Computed values

zirconium titanium nitride (ZrTi5N6) in #12, (001) in-plane biaxial strain of +1% by DFT-r2SCAN -> volume 10 A^3/atom
ordered Sn0.5Si0.5O2 in #164 by rigid-ion Morse (force field) -> volume 22 A^3/atom
ordered Ge0.5Si0.5O2 in #8 by DFT-PBE -> volume 19 A^3/atom
Sn3SSe2 in #164, at a pressure of 3 GPa by vdW-DF-C09 -> volume 25 A^3/atom
Mo6C5 in C2/m, -0.8% biaxial strain in the (001) plane by DFT-PBE -> volume 11 A^3/atom
lithium gold iodide (LiAuI4) in #14, (001) in-plane biaxial strain of +1% by PET-OMAD-S+D3(BJ) (machine-learned potential) -> volume 30 A^3/atom; vs experimental value: unstrained LiAuI4 (P21/c): volume = 33.09 Å³/atom (diffraction)
beta-disilver selenide by DFT (LDA) (remark: doubtful: it relaxed to a cell whose proportions differ from the given one's by over 8%) -> volume 19 A^3/atom; vs experimental value: volume = 19.80 Å³/atom (diffraction)
AlB3N4 in #12, (001) in-plane biaxial strain of -0.5% by r2SCAN+rVV10 (remark: doubtful: the cell may not be fully relaxed) -> volume 9 A^3/atom
silver manganese oxide (AgMnO2) in #194 by MACE-MPA-0 (machine-learned potential) (remark: not the ground state) -> volume 13 A^3/atom
CoIr2GeSi4 in #6, at a pressure of 12 GPa by DFT-PBE -> volume 14 A^3/atom
In4Ga2P3As3 in #8 by MACE-MPA-0 (machine-learned potential) -> volume 26 A^3/atom
MgZnO2 in P-4m2 by DFT (LDA) -> volume 11 A^3/atom
magnesite (magnesium carbonate) in #167 by PET-MAD-S 1.6 (machine-learned potential) -> volume 9 A^3/atom; vs experimental value: volume = 9.32 Å³/atom (diffraction)
ordered TiSi0.625Ge0.375 in #8, at a pressure of 8 GPa by MACE-MPA-0 (machine-learned potential) -> volume 15 A^3/atom
magnesium cadmium zinc oxide (Mg3CdZn2O6) in #6 by DFT-r2SCAN -> volume 13 A^3/atom
cubic Laves phase LuAl2 in #227 by DFT-r2SCAN -> volume 19 A^3/atom
D022 titanium trialuminide by PET-MAD-S 1.6 (machine-learned potential) -> volume 16 A^3/atom
tellurium(II) bromide in #136, at a pressure of 2 GPa by rev-vdW-DF2 -> volume 36 A^3/atom
silver lead tin sulfide (Ag2PbSnS5) in #156 by vdW-DF-cx -> volume 21 A^3/atom
wurtzite gallium(III) antimonide by PET-MAD-S 1.6+D3(BJ) (machine-learned potential) -> volume 28 A^3/atom
Sn2GePb in #6 by PET-OMat-S (machine-learned potential) -> volume 35 A^3/atom
niobium(II) oxide in #221, (001) in-plane biaxial strain of -2% by DFT-r2SCAN -> volume 12 A^3/atom; vs experimental value: unstrained NbO (Pm-3m): volume = 12.44 Å³/atom (diffraction)
silver bismuth diselenide in #141 by PET-OMat-S (machine-learned potential) -> volume 25 A^3/atom; vs experimental value: AgBiSe2 (R-3m): volume = 24.77 Å³/atom (diffraction)
HfMoN2 in P-6m2 by optB88-vdW -> volume 11 A^3/atom
MnS in R-3m, +1.5% biaxial strain in the (10-10) plane by CHGNet 0.3.0 (machine-learned potential) -> volume 17 A^3/atom; vs experimental value: unstrained MnS (F-43m): volume = 21.95 Å³/atom (diffraction)
Sn2GeSi5 in Pm, +4.5% biaxial strain in the (100) plane by DFT-r2SCAN -> volume 25 A^3/atom
vanadium(IV) sulfide in #205, (001) in-plane biaxial strain of +2% by DFT-PBEsol -> volume 16 A^3/atom
lutetium yttrium nickel silicide (LuYNi4Si4) in #12, (001) in-plane biaxial strain of +1.5% by SevenNet-l3i5 (machine-learned potential) -> volume 15 A^3/atom
ordered Cd0.25Hg0.5Zn0.25Te in #25, +2.4% [001] uniaxial strain by DFT-r2SCAN -> volume 34 A^3/atom
WNbCN in #6 by DFT-PBE -> volume 12 A^3/atom
intermetallic Mn2Fe2PtNi5 in #99, +0.5% [001] uniaxial strain by r2SCAN+rVV10 -> volume 12 A^3/atom
titanium tungsten oxide (TiWO5) in #31, (010) in-plane biaxial strain of -0.5% by DFT-PBEsol -> volume 13 A^3/atom